Computed values

When La3As2Bi [P-3m1, trigonal] is calculated with HSEsol, the lowest Γ-point phonon frequency excluding acoustic modes (imaginary reported as negative) is 72.11 1/cm. When Al3NPAs [P3m1, trigonal] (+1% uniaxial strain along [1-100]) is calculated with PET-OMAD-S (machine-learned potential), the lowest Γ-point phonon frequency excluding acoustic modes (imaginary reported as negative) is 47.46 1/cm. We ran PBEsol on ZnLu2C [P63/mmc, hexagonal] (remark: without LO-TO splitting) and found that its highest-frequency Γ mode without LO–TO splitting is 434 1/cm. When ZrVBr6 [P-31m] is calculated with LDA, the largest on-site spin moment is 2.239 μ_B. We ran rVV10 on PbClI [P3m1, trigonal] and found that its calculated energy gap is 2.35 eV. When Zr2PN [P4/mmm] is calculated with PET-OMAD-S (machine-learned potential) (remark: doubtful: the cell and its end members may not have kept one structure), the mixing energy relative to ZrP and ZrN in the Fm-3m structure is 343.5 meV atom⁻¹. We ran HSE06@PBE on vacancy-ordered double perovskite Cs2PtCl6 [Fm-3m] (at 3 GPa) and found that its calculated smallest valence-to-conduction band gap at the same k-point is 3.048 eV. As measured, Cs2PtCl6 (Fm-3m) at ambient pressure has an optical gap of 2.16 eV (powder). We ran HSE06 on NaZnP [P-6m2] and found that its calculated energy gap is 1.15 eV.